First-principles data

compound	symmetry	method	remark	heat of formation [eV atom⁻¹]	observed
tetragonal RbCl2	I4/mmm, #139	PBEsol+D3(BJ)	-	-1.70	-
orthorhombic ScW2B4	Immm, #71	BEEF-vdW	-	-0.64	-
tetragonal RhCu2In	I-4m2, #119	MACE-MPA-0 (machine-learned potential)	-	-0.12	-
monoclinic Tl3OCl	C2/m, #12	GGA-PBEsol	doubtful: it includes the strain energy of another functional's geometry	-0.64	-
tetragonal Ta4Nb2Mo3W3	I4/mmm, #139	r²SCAN	-	-0.12	-
tetragonal LaRu2Ge2	I4/mmm, #139	MACE-MPA-0 (machine-learned potential)	-	-0.70	-
orthorhombic TaTi3C4	Cmmm, #65	HSE	-	-1.01	-
orthorhombic Al5NAs4	Imm2, #44	LDA	doubtful: it includes the strain energy of another functional's geometry	-0.62	-
tetragonal Zr2Ga	I4/mmm, #139	BLYP	doubtful: it includes the strain energy of another functional's geometry	-0.26	Zr2Ga (I4/mcm): formation enthalpy -160.2 kJ/mol, or -0.5535 eV/atom (powder, high-temperature direct synthesis calorimetry)
monoclinic Pb2HgSeS2	C2/c, #15	r²SCAN	-	-0.50	-
rhombohedral NaTiFeBiO6	R3, #146	r²SCAN	-	-2.00	-
AgCuHgSnS4	I-4	r²SCAN	-	-0.37	-
FeCd2	Cmcm	SevenNet-0 (machine-learned potential)	-	0.28	-
Ag2CuSn	Amm2	SevenNet-l3i5 (machine-learned potential)	-	0.16	-
orthorhombic Sc2ZnAl3	Pmm2, #25	GGA-PBEsol	-	-0.47	-
rhombohedral InAl4NAs4	R3m, #160	r²SCAN	-	-0.52	-
orthorhombic Ca2Pd4SiGeSb2	Amm2, #38	r²SCAN	-	-0.76	-
HfZn3Ga3	R-3m	r²SCAN	-	-0.19	-
CaVO2	R-3m	r²SCAN	not the ground state	-2.67	-
tetragonal mercury(II) selenide	P42/mnm, #136	r²SCAN	-	-0.22	HgSe (sphalerite, F-43m): formation enthalpy -58.6 kJ/mol
orthorhombic CaPbTi2O6	Pmm2, #25	HSE	-	-2.86	-
cubic CrRh3	Pm-3m, #221	r²SCAN-L	-	-0.11	-
B19 MoRh	-	RPA@r²SCAN	-	-0.21	-
SrZnAs	C2/m	HSE	-	-0.86	-